With SevenNet-l3i5 (machine-learned potential), we obtain for WMo3N2 (C2/m) (-2% biaxial strain in the (010) plane) a V/N of 12 Å^3/atom.

Calculations on Al3Rh (Pm-3m, no. 221) with GGA-PBE yield a V/N of 15 Å^3/atom.

With SevenNet-0 (machine-learned potential), we obtain for AlIn3Zn2O8 (R-3m, no. 166) a lowest Γ-point phonon frequency excluding acoustic modes (imaginary reported as negative) of 71.51 cm-1.

Calculations on cubic TiC with AM05 yield a DOS within ~0.2 eV of EF of 0.150 states/eV per atom.

With GGA-PBEsol, we obtain for EuZnSi (Immm) (+1.6% biaxial strain in the (100) plane, other dimensions held) a DOS within ~0.2 eV of EF of 1.780 states/eV per atom, a spin polarisation near the Fermi level of 91.17 % and a maximum spin magnetic moment on a single atom of 6.509 μ_B.

Calculations on NbHf2Sc (Pmm2, no. 25) (biaxially strained by +1.5% in the (001) plane) with GGA-PBEsol yield a DOS within ~0.2 eV of EF of 0.969 states/eV per atom and a ⟨vF⟩ of 2.800 10⁵ m/s.

Calculations on Pb3C2Ge (P3m1) with TPSS (remark: doubtful: it includes the strain energy of another functional's geometry) yield a heat of formation of 1.2 eV atom⁻¹.

Calculations on TaN (P6_3/mmc, no. 194) with GGA-PBE yield a heat of formation of -0.9 eV atom⁻¹. In the lab, TaN (hexagonal) shows a formation enthalpy of -251 kJ/mol (298 K).

With SevenNet-l3i5 (machine-learned potential), we obtain for delafossite InCuO2 a V/N of 14 Å^3/atom. Experimentally, it has a volume of 13.60 Å³/atom (diffraction).

Calculations on Al4Ni2PtRu (R-3m, no. 166) with GGA-PBE yield a V/N of 13 Å^3/atom.

Calculations on MoWS2Te2 (Cm, no. 8) (biaxially strained by -0.75% in the (100) plane) with GW (G0W0 from PBEsol) yield a calculated band-gap energy of 1.2 eV.

Calculations on Nb3HfO8 (Pmmm, no. 47) with r²SCAN yield a DOS within ~0.4 eV of EF of 0.414 states/eV per atom.

With GGA-PBE, we obtain for NbTi2N3 (P-3m1, no. 164) (biaxially strained by -1.5% in the (0001) plane) a lattice constant a of 2.991 Å, a cell length c of 7.609 Å, a theoretical density of 6.498 g cm⁻³, a mean NN distance of 2.125 Å, a minimum first-shell distance around Nb of 2.198 Å and a maximum first-shell bond length around niobium of 2.198 Å.

With GGA-PBEsol, we obtain for CdSiN2 (R3m, no. 160) a lattice constant a of 3.133 Å, a cell length c of 17.13 Å, a theoretical density of 5.766 g cm⁻³, a mean NN distance of 1.833 Å, a minimum first-shell distance around Si of 1.631 Å and a maximum first-shell bond length around silicon of 1.631 Å.

Calculations on AgRu (P-6m2, no. 187) with GGA-PBE yield a spin polarisation near the Fermi level of 7.25 %.

With GGA-PBEsol, we obtain for thorium brannerite (Ti2ThO6) (+2% [001] uniaxial strain) (remark: without LO-TO splitting) a highest Γ-point phonon frequency of 732 cm-1. In experiments on unstrained Ti2ThO6 (brannerite (monoclinic), C2/m), the highest zone-centre phonon is 765 cm⁻¹ (ceramic, Raman spectroscopy).

With GGA-PBEsol, we obtain for BeSc2P2Se (P-6m2) a calculated Eg^dir of 1.174 eV.

Calculations on Pb3SSe2 (P-3m1, no. 164) with LDA yield a V/N of 26 Å^3/atom.

With r²SCAN, we obtain for RhNb (Pmma, no. 51) (-2% [010] uniaxial strain) a maximum first-shell bond length around niobium of 3.012 Å and an average strain perpendicular to the loading direction of 0.538 %.

Calculations on a 2D form of BN (+3% equibiaxial in-plane strain) with r²SCAN yield a VBM depth below vacuum of 6.1 eV.

Calculations on Cu2NBr (P-4m2, no. 115) with PBE+D4 yield a DOS within ~0.2 eV of EF of 0.527 states/eV per atom and a ⟨vF⟩ of 4.309 10⁵ m/s.

With PET-MAD-S 1.6 (machine-learned potential), we obtain for Sn3Ge3N8 (P-6, no. 174) (biaxially strained by +2% in the (0001) plane) a V/N of 15 Å^3/atom.

Calculations on K2NiF4-type MnRb2F4 with GGA-PBEsol yield a lattice constant a of 4.213 Å, a cell length c of 13.73 Å, a theoretical density of 4.115 g cm⁻³ and a mean NN distance of 2.289 Å. Experiment gives it a = 4.25, c = 13.92 Å (tetragonal, X-ray powder diffraction) and a density of 3.987 g/cm³ (K2NiF4 type, X-ray density).

With rigid-ion Morse (force field), we obtain for olivine Mg2SiO4 (-0.8% [100] uniaxial strain) a V/N of 11 Å^3/atom. Measurements on unstrained Mg2SiO4 (Pnma) find a volume of 10.37 Å³/atom (diffraction).

Calculations on Ge3Si3N8 (P-6, no. 174) (+3% [1-100] uniaxial strain) with GGA-PBEsol (remark: doubtful) yield a ΔE vs. the undeformed cell of 7.826 meV/atom.

Calculations on B20 CoSi (biaxially strained by -3% in the (001) plane) with GFN1-xTB (tight binding) yield a ΔE vs. the undeformed cell of 24.52 meV/atom and an avg. in-plane stress (+ = tension) of -11.96 GPa.

Calculations on RhCo (Fd-3m) with r²SCAN (remark: doubtful: it includes the strain energy of another functional's geometry) yield an energy relative to the R-3m ordering of -20.95 meV/atom.

Calculations on hexagonal VBaSe3 (P6_3/mmc, no. 194) (biaxially strained by +1% in the (0001) plane) with GGA-PBE (remark: doubtful: the k-mesh, or the interpolation on it, may be too coarse) yield a maximum spin magnetic moment on a single atom of 1.001 μ_B.

Calculations on VGaO4 (Cmmm, no. 65) with LDA yield an effective mass of electrons of 0.72 m_e.

Calculations on Al2Ga2PN3 (Amm2, no. 38) (ordered, space group Amm2) with LDA (remark: doubtful: it includes the strain energy of another functional's geometry) yield a heat of formation of -0.9 eV atom⁻¹.

Calculations on rock salt LiCl (biaxially strained by +4.5% in the (110) plane) with B3LYP+D3(BJ) yield a calculated band-gap energy of 7.8 eV. In the lab, unstrained LiCl (NaCl structure, Fm-3m) shows a band gap of 9.4 eV.

With PET-OMAD-S (machine-learned potential), we obtain for GaZn6Sb (P-6m2, no. 187) (remark: without LO-TO splitting) a highest Γ-point phonon frequency of 199 cm-1.